Computed values

With HSE06@PBE, we obtain for rocksalt calcium telluride (Fm-3m) (+1% biaxial strain in the (001) plane) a computed smallest direct gap of 3.554 eV.

With revPBE, we obtain for tantalum metal (Ta) (Im-3m) a density of states within about 0.2 eV of the Fermi level of 1.300 states/eV per atom, a mean Fermi velocity of 6.110 10⁵ m/s, a Drude plasma energy (mean over directions) of 9.048 eV and a resistivity times mean free path, ρλ (mean over directions) of 4.145 10⁻¹⁶ Ω m². In the lab, it shows a plasma energy of 6.2 eV.

Calculations on Heusler MgNi2Sb with DFT (PBEsol) yield a volume of 14.2 Å³ per atom. As measured, it has a volume of 13.84 Å³/atom (diffraction).

Calculations on ZnCd3S4 (P-43m) with Stillinger-Weber (force field) yield a volume of 23.5 Å³ per atom.

With DFT (PBEsol), we obtain for In2AlN3 (I-4m2) a volume of 13.6 Å³ per atom.

Calculations on yttrium dicarbide (YC2) (P6/mmm) (on the lattice of YB2) with DFT (PBEsol) yield a mean distance to the nearest neighbour of 2.156 Å and a mean distance from the C site to its 3 nearest neighbours of 1.891 Å.

Calculations on wurtzite aluminum nitride (-2% biaxial strain in the (0001) plane) with hybrid DFT (HSE06) yield a computed smallest direct gap of 5.863 eV. When unstrained AlN (wurtzite, P63mc) is measured, the band gap is 6.23 eV (direct).

With DFT (PBE), we obtain for calcium acetylide (CaC2) (I4/mmm) (at 10 GPa) a volume of 14.0 Å³ per atom. Experimentally, CaC2 (P-1) at ambient pressure has a volume of 16.32 Å³/atom (diffraction).

With DFT (PBEsol), we obtain for fcc copper (+3% uniaxial strain along [111], other dimensions held) a density of states within about 0.2 eV of the Fermi level of 0.303 states/eV per atom, a mean Fermi velocity of 10.79 10⁵ m/s, a Drude plasma energy (mean over directions) of 8.944 eV, a Drude plasma energy (in the basal plane) of 8.959 eV, a Drude plasma energy (along c) of 8.916 eV and a resistivity times mean free path, ρλ (mean over directions) of 6.665 10⁻¹⁶ Ω m². Measurements on unstrained Cu (Fm-3m) find a plasma energy of 8.4 eV (300 K, infrared Drude fit), a plasma energy of 8.8 eV (Drude fit to optical data) and a plasma energy of 8.7 eV (Drude fit with constant interband permittivity).

With LAK, we obtain for ScAuC (P63mc) a hole mass (harmonic mean over directions) of 0.396 m_e.

With DFT (PBEsol), we obtain for MgAg2In (Fm-3m) a density of 8.052 g/cm³, a mean distance to the nearest neighbour of 2.875 Å, a lattice constant a of 6.640 Å and a mean distance from the In site to its 8 nearest neighbours of 2.875 Å.

Calculations on LiPN2 (I-42d) (at 20 GPa) with DFT (PBEsol) yield a volume of 8.3 Å³ per atom. As measured, LiPN2 (I-42d) at ambient pressure has a volume of 9.31 Å³/atom (diffraction).

Calculations on rock-salt RbF (Fm-3m) with rSCAN (remark: doubtful) yield a hole mass (harmonic mean over directions) of 2.839 m_e.

Calculations on hexagonal diamond silicon (P63/mmc) with hybrid DFT (HSE06) yield a computed band gap of 0.98 eV. As measured, Si (P63/mmc) has a band gap of 1.2 eV (4-layer polytype, optical transmission).

Calculations on ordered Al0.5Ga0.5F3 (R-3) with DFT (PBEsol) (remark: doubtful) yield a thermal expansion coefficient along the c axis at 300 K of 1.266 10⁻⁶/K.

With DFT (PBE), we obtain for RuIrCuPt (P4mm) (remark: doubtful) a mean Fermi velocity of 4.287 10⁵ m/s.